Measurements on ZnSe (P63mc) find a band gap of 2.83 eV (wurtzite, 300 K). GGA-PBEsol gives wurtzite zinc(II) selenide [P63mc] a theoretical minimum direct energy gap of 1.070 eV.

r²SCAN gives TiNbC2 [P4/mmm] a density of electronic states g(E) within roughly 0.2 eV on either side of the Fermi level of 0.305 states/eV per atom, a mean Fermi velocity ⟨vF⟩ of 6.600 10⁵ m/s, an arithmetic mean of the Voigt and Reuss shear moduli of 219.1 GPa, a Hill-averaged Young's modulus of 525.0 GPa, a C11 of 568.7 GPa and a C12 of 175.6 GPa.

r²SCAN+rVV10 gives Co4GeSi3 [P21] (+1.2% uniaxial strain along [010]) a density of electronic states g(E) within roughly 0.4 eV on either side of the Fermi level of 0.506 states/eV per atom.

DFT-LDA gives ZrGeO4 (zirconium orthogermanate) [I-4m2] an arithmetic mean of the Voigt and Reuss shear moduli of 56.09 GPa, a Hill-averaged Young's modulus of 153.4 GPa, a C11 of 332.5 GPa, a C12 of 106.0 GPa and a C13 of 145.3 GPa.

DFT-LDA predicts that berlinite (aluminum orthophosphate) [P3121] (+1.5% [11-20] uniaxial strain) has an electron band mass of 0.51 m₀.

Experiment gives unstrained GaSb (zinc blende, F-43m) a highest zone-centre phonon of 225.6 cm⁻¹ (Raman scattering). rev-vdW-DF2 gives zinc-blende GaSb [F-43m] (+3% uniaxial strain along [111]) (remark: without LO-TO splitting) a top zone-centre optical mode of 200 cm⁻¹.

SevenNet-l3i5 (machine-learned potential) gives AuCuSn8 [C222] ((100)-plane biaxial strain: -2.4%) a volume of 25.1 Å³ per atom.

GGA-PBE gives ordered Ba0.5Sr0.5RuO3 [Amm2] (+0.5% [100] uniaxial strain) a lattice parameter a of 7.569 Å, a b-axis lattice constant of 3.277 Å, a c of 10.44 Å, a crystallographic density Dx of 6.707 g/cc, an avg. NN distance rNN of 2.133 Å and a shortest O–neighbor distance in the first coordination shell of 1.960 Å.

GGA-PBEsol gives HfZrNbN3 [I4mm] ((110)-plane biaxial strain: +2%) (remark: doubtful: the average over energy may be far from the value at the Fermi level itself, and can even change the other way) a density of electronic states g(E) within roughly 0.2 eV on either side of the Fermi level of 0.357 states/eV per atom.

PBE+U gives Ca2Mn3O5 [Cmmm] a volume of 13.6 Å³ per atom.

In the lab, unstrained HfSe2 (CdI2 type, P-3m1) shows a band gap of 1.13 eV (indirect, optical absorption). GW (G0W0 from LDA) gives 1T-hafnium(IV) selenide ((0001)-plane biaxial strain: -0.75%) a theoretical energy band gap of 0.63 eV.

SevenNet-0 (machine-learned potential) gives Sr2ZrSnO6 [Fm-3m] a volume of 14.3 Å³ per atom.

PET-OMat-S (machine-learned potential) predicts that TaV3O8 [Cmmm] has a bulk modulus of 221 GPa.

GGA-PBE gives Y2HfZrO7 [Cm] (cell parameters taken from Y2HfTiO7) an electron band mass of 0.76 m₀.

As measured, unstrained W (Im-3m) has a volume of 15.85 Å³/atom (298 K, diffraction). GFN1-xTB (tight binding) predicts that W (wolfram) ((001)-plane biaxial strain: +2%) has a volume of 17.4 Å³ per atom.

DFT-LDA predicts that Fe2CoNi [P4/mmm] (+0.5% biaxial strain in the (001) plane) has a lattice strain Δd/d0 of the (001) planes of -0.514 %.

GGA-PBE gives a two-dimensional structure of Ga2SbPSe6 an avg. NN distance rNN of 2.452 Å, a vertical distance between the top and bottom atoms of 3.632 Å, a lattice parameter a of 6.643 Å and an average distance from the Ga site to its 6 nearest neighbors of 2.662 Å.

MACE-MPA-0 (machine-learned potential) gives InPbSi [P63/mmc] a lowest zone-center optical phonon frequency (negative if imaginary) of -35.88 cm⁻¹.

GGA-PBE gives In3P2As [Imm2] (remark: doubtful) an arithmetic mean of the Voigt and Reuss shear moduli of 28.48 GPa, a Hill-averaged Young's modulus of 72.63 GPa, a Poisson's ratio (Hill) of 0.275, an empirically estimated Vickers hardness of 4.300 GPa, a longitudinal sound velocity vl (polycrystalline) of 4.369 km/s and a polycrystalline transverse sound velocity of 2.433 km/s.

DFT-LDA gives Pb4C3Ge [P3m1] (remark: doubtful: it includes the strain energy of another functional's geometry) a formation energy per atom of 1.36 eV per atom.

SevenNet-l3i5 (machine-learned potential) gives TlAlSb2 [P-4m2] a volume of 34.3 Å³ per atom.

GGA-PBEsol predicts that ordered Al0.5Ga0.5P0.5As0.5 [Pm] (remark: doubtful) has a directional harmonic mean hole mass ⟨1/mh*⟩⁻¹ of 0.216 m₀.

GGA-PBE predicts that Hf2ZrCN2 [C2] ((001)-plane biaxial strain: -1.2%) has a volume of 11.9 Å³ per atom.

DFT-LDA gives KAlMo2O8 (potassium aluminium molybdate) [P-3m1] (biaxially strained by +2.4% in the (0001) plane, cell otherwise fixed) a directional harmonic mean hole mass ⟨1/mh*⟩⁻¹ of 2.901 m₀.

PET-OMat-S (machine-learned potential) predicts that CuCd [Pm-3m] ((001)-plane biaxial strain: +0.5%) has a lowest zone-center optical phonon frequency (negative if imaginary) of 152.3 cm⁻¹.

GGA-PBEsol predicts that LiWO2 [R-3m] has a total density of states (TDOS) at EF of 0.191 states/eV per atom.

GGA-PBE gives Ag2CoSnO4 [C2/m] (AFM, alternating (110) planes) a crystallographic density Dx of 6.828 g/cc and an avg. NN distance rNN of 2.100 Å.

PET-OMat-S (machine-learned potential) predicts that MnCoB2 [P21/m] has a bulk modulus of 258 GPa.

AM05+SOC gives ordered Sn0.5Ge0.5 [P63/mmc] (remark: doubtful: it includes the strain energy of another functional's geometry) a formation energy per atom of 0.17 eV per atom.

revTPSS predicts that MoAs (molybdenum monoarsenide) [P63/mmc] has a density of electronic states g(E) within roughly 0.2 eV on either side of the Fermi level of 0.465 states/eV per atom.

GFN1-xTB (tight binding) gives Sn4Ge3Si5 [Cm] ((100)-plane biaxial strain: +3%) an energy relative to the unstrained structure of 11.50 meV atom⁻¹ and an average in-plane normal stress (+ tensile, − compressive) of 1.957 GPa.

PBE+D3(BJ) predicts that Al2PCl2Br [P2/m] (+1.5% shear, axes [001] and [010]) (remark: without LO-TO splitting) has a top zone-centre optical mode of 539 cm⁻¹.